Computed values

Sc2TaNbN4 (P-6m2, hexagonal) | GGA-PBE | atomic volume 10.9 A^3/atom
SnSi2CGe2 (Cm, monoclinic) | DFT-LDA | atomic volume 18.0 A^3/atom
ZrSe2 (P-3m1) | r2SCAN+rVV10 | atomic volume 25.7 A^3/atom
SrPb3 (Pm-3m, cubic) | GGA-PBEsol | atomic volume 30.2 A^3/atom; vs experiment: SrPb3 (P4/mmm): volume 30.84 Å³/atom (diffraction)
InAl2P3 (P3m1, trigonal) | AM05 | atomic volume 22.2 A^3/atom
AlGa3SbP3 (R3m, rhombohedral) | PET-OMAD-S (machine-learned potential) | atomic volume 22.1 A^3/atom
Hf3Zr2S3Se7 (P3m1, trigonal), -0.75% biaxial strain in the (0001) plane | r2SCAN+D3(BJ) | atomic volume 24.2 A^3/atom
AlSb, +0.8% biaxial strain in the (001) plane | PBEsol+D3(BJ)-ATM | atomic volume 28.6 A^3/atom; vs experiment: unstrained AlSb (F-43m): volume 28.86 Å³/atom (diffraction)
CuInPCl (P2/m, monoclinic), at 3 GPa | PET-MAD-S 1.6 (machine-learned potential) | atomic volume 18.9 A^3/atom
Ti8C5 (R-3m, rhombohedral), -1% biaxial strain in the (11-20) plane | GGA-PBEsol | atomic volume 11.9 A^3/atom
B3Al2Sb5 (I-4m2, tetragonal), -0.5% biaxial strain in the (001) plane | GGA-PBE | atomic volume 22.7 A^3/atom
Sb (Pm-3m) | optB88-vdW | atomic volume 31.7 A^3/atom; vs experiment: volume 31.55 Å³/atom (diffraction)